Simulation summary

HSE06 run on alpha-As2Te3 (C2/m) finished: theoretical energy gap = 0.8 eV; vs observed: band gap = 1.0 eV (298 K)
r²SCAN run on MnFe2S4 (I-42m) finished: volume per atom = 21 Å³ per atom
DD-r2SCANH run on half-Heusler LiMgP finished: theoretical energy gap = 2.6 eV; vs observed: band gap = 2.3 eV (cubic MgAgAs type (C1b, half-Heusler), powder, 300 K, UV-Vis diffuse reflectance)
r²SCAN run on Ti2Mn3Al (P63/mmc) finished: maximum on-site magnetic moment = 2.86 μ_B, μ_0M_s = 0.00 T, abs((N_↑ − N_↓)/(N_↑ + N_↓)) at EF = 0.00 %, lowest energy among non-FM spin configurations, referenced to FM = -181 meV per magnetic atom
r²SCAN run on Cd8O7Te (Fm-3m) finished: ΔHf = -0.9 eV per atom
r²SCAN run on Zr3Rh2In3 (P-62m) finished: volume per atom = 20 Å³ per atom
r²SCAN run on Zr3FeB4 (Pmmm) finished: mass per unit volume = 6.47 g/cm3, E_hull (compound itself excluded from the hull) = 73 meV per atom, energy of cohesion = 6.57 eV per atom, D(EF) = 0.39 per eV per atom
r²SCAN run on MnAs (Fm-3m) finished: mass per unit volume = 6.04 g/cm3, E_hull (compound itself excluded from the hull) = 49 meV per atom, energy of cohesion = 3.45 eV per atom, D(EF) = 0.30 per eV per atom; vs observed: MnAs (P63/mmc): density = 6.3 g/cm³
r2SCAN+U+rVV10 run on CuCoO(AsO4) (Pnma) finished: mass per unit volume = 4.98 g/cm3, E_hull (compound itself excluded from the hull) = 65 meV per atom
r2SCAN+U run on CoScZrO5 (P21/c) finished: theoretical Eg (direct) = 3.07 eV
r²SCAN run on V2FeIr (Ama2) finished: volume per atom = 13 Å³ per atom
r²SCAN run on MgAlNbWN4 (Pbcm) finished: magnetic moment per atom = 0.0 Bohr magnetons per atom
r2SCAN+rVV10 run on Ti2S3 (C2/m) finished: theoretical energy gap = 0.0 eV
r2SCAN+rVV10 run on BaTi(BO3)2 (P63/m) finished: mass per unit volume = 4.21 g/cm3, E_hull (compound itself excluded from the hull) = 12 meV per atom, energy of cohesion = 6.78 eV per atom
r2SCAN+rVV10 run on Si2O3I2 (Ccc2) finished: magnetic moment per atom = 0.0 Bohr magnetons per atom
r²SCAN run on ScTa6Ge (Cmcm) finished: magnetic moment per atom = 0.0 Bohr magnetons per atom
r²SCAN run on V3O7 (C2/c) finished: compression modulus = 128 GPa
HSEsol run on Cs3W2Br9 (P63/mmc) finished: magnetic moment per atom = 0.0 Bohr magnetons per atom
r2SCAN+rVV10 run on LiFeSe2 (P1) finished: magnetic moment per atom = 0.0 Bohr magnetons per atom
r2SCAN+U run on YNiNbO5 (Pc) finished: maximum on-site magnetic moment = 1.65 μ_B, μ_0M_s = 0.00 T, lowest energy among non-FM spin configurations, referenced to FM = -45 meV per magnetic atom
r2SCAN+U+rVV10 run on V2O5 (Pnma) finished: theoretical Eg (direct) = 2.19 eV; vs observed: V2O5 (Pmmn): smallest direct gap = 2.3 eV (powder, diffuse reflectance)
r²SCAN run on Rb2K4CdP2Te (R-3m) finished: ΔHf = -0.7 eV per atom
r²SCAN run on In7Pa3O18 (P-1) finished: magnetic moment per atom = 0.0 Bohr magnetons per atom
r2SCAN+rVV10 run on SbAsSe4 (C2/m) finished: volume per atom = 26 Å³ per atom
r²SCAN run on Li2SrIn2Ge2 (R-3m) finished: mass per unit volume = 5.11 g/cm3, E_hull (compound itself excluded from the hull) = 14 meV per atom, energy of cohesion = 2.97 eV per atom, D(EF) = 0.10 per eV per atom
r2SCAN+rVV10 run on BePtSe3 (P3m1) (remark: the magnetic order is undecided) finished: magnetic moment per atom = 0.0 Bohr magnetons per atom
r2SCAN+rVV10 run on MgRu3Sb3 (P2/m) finished: volume per atom = 18 Å³ per atom
r²SCAN run on Ba2SnMo2N4 (P-1) finished: volume per atom = 21 Å³ per atom
r²SCAN run on Zr4TaNbN6 (P-6m2) finished: ΔHf = -1.7 eV per atom
r²SCAN run on PtO(OH)2 (P212121) finished: mass per unit volume = 8.08 g/cm3, E_hull (compound itself excluded from the hull) = 132 meV per atom, energy of cohesion = 3.85 eV per atom
r2SCAN+rVV10 run on NbNiP2 (P-3m1) finished: magnetic moment per atom = 0.0 Bohr magnetons per atom
HSE06 run on CaGaAlSe4 (P4/nbm) finished: theoretical Eg (direct) = 3.44 eV